{"formula": "O₆Pb₃Sn", "sg": "R3", "xc": "rev-vdW-DF2", "remark": "doubtful: two programs disagree under rev-vdW-DF2", "conduction-band effective mass [m_e]": 0.61}
{"formula": "ordered BaMo₀.₅W₀.₅O₄", "sg": "I4̄", "xc": "HSE06", "enthalpy of formation [eV/atom]": -2.7}
{"formula": "GaH₆Y", "sg": "Fm3̄m", "xc": "SevenNet-0 (machine-learned potential)", "modulus of rigidity (Hill average) [GPa]": 16.72, "isotropic Young's modulus in the Voigt–Reuss–Hill (VRH) scheme [GPa]": 41.92, "elastic tensor component C11 [GPa]": 78.53, "elastic tensor component C12 [GPa]": 3.24, "elastic tensor component C44 [GPa]": 9.03, "Poisson's ratio from the Hill-averaged bulk and shear moduli": 0.253}
{"formula": "double perovskite Ca₃O₆W", "xc": "GGA-PBEsol", "absorption edge at α = 10 μm⁻¹ [eV]": 3.624, "optical reflectivity at a wavelength of 589 nm [%]": 16.44, "index of refraction at 589 nm": 2.364, "extinction coefficient at 589 nm": 0.000, "index of refraction at 193 nm": 1.937, "extinction coefficient at 193 nm": 0.333}
{"formula": "thiourea (CH4N2S)", "sg": "Pnma", "case": "at 1.5 GPa", "experiment": "CH4N2S (Pnma): a = 7.657, b = 8.588, c = 5.485 Å (diffraction, on the paper's own axes)", "xc": "r2SCAN+D3(BJ)", "unit-cell edge length a [Å]": 7.020, "unit-cell parameter b [Å]": 8.194, "c-axis lattice parameter [Å]": 5.295, "ρ [g/cm³]": 1.660, "average nearest-neighbor distance [Å]": 1.141, "smallest first-neighbour distance of nitrogen [Å]": 1.013}
{"formula": "Au₂S₄W", "sg": "I4̄2m", "xc": "HSE12", "computed bandgap [eV]": 1.5}
{"formula": "FeIn₂", "sg": "Fddd", "xc": "MACE-MPA-0 (machine-learned potential)", "remark": "not the ground state; without LO-TO splitting", "highest-frequency Γ mode without LO–TO splitting [cm-1]": 193}
{"formula": "C6H18BGaO", "sg": "P21/c", "experiment": "volume 9.26 Å³/atom (190 K, diffraction)", "xc": "r2SCAN+D3(BJ)-ATM", "remark": "doubtful: the cell isn't fully relaxed", "cell volume per atom [Å^3/atom]": 9}